Calculated properties

Formula	Space group	Case	Functional	Remark	Result	observed
spinel ZnCr₂Se₄	-	-	DFT (PBEsol)	-	ρ_calc 5.709 g cm⁻³; avg. NN distance rNN 2.456 Å; a 10.41 Å; average distance from Zn to its 4 nearest neighbors 2.437 Å	density 5.49 g/cm³ (spinel, pycnometric), a = 10.443 Å (cubic)
SrCa3Zn8	Cm	neutral Zn vacancy (site 2 of 4), 36-atom cell	DFT (r2SCAN)	-	electronic density of states near the Fermi level (within about 0.4 eV) 0.513 states/eV per atom	-
CsTiTe₂	C2/c	point defect Csᵢ (q = 0), 32 atoms per supercell	DFT-LDA	-	net spin magnetization integrated over the cell 9 Bohr magnetons; maximum spin magnetic moment on a single atom 1.419 Bohr magnetons	-
MgZnAl4O8	R3m	-	DFT (r2SCAN)	-	a 5.702 Å; c 14.14 Å	-
IrSbS	Pca21	(010) surface, 6.0 Å film	DFT (r2SCAN)	-	surface energy σ 1.5 J/m2	-
YPtAu₂	I-4m2	point defect Pt(Y) (q = 0), 36-atom supercell, referenced to the pure elements	r2SCAN-L	doubtful: it includes the strain energy of another functional's geometry	E_form 2.9 eV	-
Hf2VC3	I4/mmm	P substituting for C (next to 2 Hf and 4 V), 1 in 15	PET-OMat-S (machine-learned potential)	-	ΔE_sub -0.3 eV	-
MgGa2GeN4	I-42m	-	PET-OMat-S (machine-learned potential)	-	formation energy from the elements -0.6 eV atom⁻¹	-
BaPd₅Ga₂	Immm	point defect Cd(Pd) (9-fold site), 1 in every 20 substituted	DFT (r2SCAN)	-	electronic density of states near the Fermi level (within about 0.4 eV) 0.350 states/eV per atom	-
Sn₄SSe₇	-	two-dimensional (2D) nanosheet	hybrid DFT (HSE06)	doubtful	electron affinity 5.0 eV	-
TaNiAl₂	P4/mmm	(110)-oriented surface, 4.0 Å thin film	DFT (r2SCAN)	-	avg. NN distance rNN 2.502 Å; geometric slab thickness excluding atomic radii 2.057 Å; shortest interatomic contact 2.436 Å	-
Na₆Ag₆Mn₆Te₁₁S	P31m	-	hybrid DFT (HSE06)	not the ground state	a 7.900 Å; c 15.38 Å	-
La₂OSe₂	Cmc2₁	(100)-oriented surface, 6.2 Å thin film	HISS+SOC	-	electron affinity 2.3 eV	-
Ti₂Ni₃PdSi₂Ge₂	C2	-	DFT (r2SCAN)	-	electronic density of states near the Fermi level (within about 0.4 eV) 0.658 states/eV per atom; mixing enthalpy with respect to I4mm TiNi₂SiGe and I4mm TiPd₂SiGe 15.08 meV per atom	-
Ca2Ir4InGe3	C222	Co substituting for Ir (site 1 of 3), 1 in 12	r2SCAN+rVV10	-	ΔE_sub 1.0 eV	-
NbCoP	Pnma	(100)-oriented surface, 12.1 Å thin film	r2SCAN+rVV10	-	electronic density of states near the Fermi level (within about 0.2 eV) 0.827 states/eV per atom	-
BiTeSe₄	P-1	two-dimensional (2D) nanosheet, 2-layer-thick film	HSE06+D3(BJ)	-	workfunction 6.0 eV	-
Zr₁₂Ag₂ZnGa	Fm-3	-	PET-MAD-S 1.6 (machine-learned potential)	-	volume 21 Å³/atom	-
Ca4Pd3PtIn2	P1	-	PET-OMAD-S (machine-learned potential)	-	formation energy from the elements -0.7 eV atom⁻¹	-
Li₃TaSSe₃	R3m	point defect V(S) (q = 0), 32 atoms per supercell	hybrid DFT (HSE06)	-	computed largest energy gap near the Fermi level 2.129 eV; computed energy of the lowest unoccupied state relative to the highest occupied state 2.129 eV	-
Al₁₂GeP₇As₂Sb₂	P1	dopants close together	DFT (PBEsol)	doubtful: the reference from which the result counts may be unsound	pairwise interaction energy ΔE_int (positive = repulsive) -0.204 eV	-
Mg₂Al₂Se₃Te₂	P-3m1	two-dimensional (2D) nanosheet, 1-layer slab	r2SCAN+D4	-	ionisation energy 5.4 eV	-
Ga-III	I4/mmm	(110)-oriented surface, 14.0 Å thin film	DFT-LDA	-	computed band gap 0.0 eV	bulk Ga (Cmce): band gap 0 eV (a metal, no gap)
In₆Sn	R-3	point defect Cd(Sn), 1 in every 5 substituted	hybrid DFT (HSE06)	-	electronic density of states near the Fermi level (within about 0.4 eV) 0.462 states/eV per atom	-